Computed values

Within r²SCAN, ordered Mg₀.₅Zn₁.₅LaAl₂ [P-4m2] is found to have a volume of 20.8 Å³/atom.
Within HSE06, SnAlAgS₄ [C2] (lattice parameters set to AgAlGeS₄ values) is found to have a mean nearest-neighbour distance of 2.293 Å and a mean bond length between the Sn site and its 4 nearest neighbours of 2.399 Å.
Within HSE12s, NiPtBi3 [P21/m] (-1.5% uniaxial strain along [001]) is found to have a theoretical band gap of 0.00 eV.
Within revTPSS, BSc₃N₄ [Imm2] is found to have a harmonic mean of the directional hole effective masses of 0.716 m0.
Within MACE-MPA-0+D3(BJ) (machine-learned potential), Al₂ZnSe₄ [R-3m] (+3% biaxial strain parallel to (0001), zero out-of-plane strain) is found to have an E(ε) − E(0) of 15.96 meV atom⁻¹ and a mean in-plane stress σ∥ (positive = tensile) of 3.440 GPa.
Ni₂RuInC [P4/mmm] was studied in PBEsol+DMFT, where its theoretical band gap equals 0.00 eV.
Within HSE12s, γ-MnS [P63mc] (spins up-up-down-down) is found to have a net magnetic moment μ of 0.00 μB/atom.
Within HSE06+D3(BJ), Se₃Te₂ [Cc] (+2.4% biaxial strain parallel to (001)) is found to have a theoretical Eg^dir of 1.736 eV. In the lab, Te0.4Se0.6 (alloy, P3121) shows a band gap of 1.25 eV (film, transmittance and reflectance).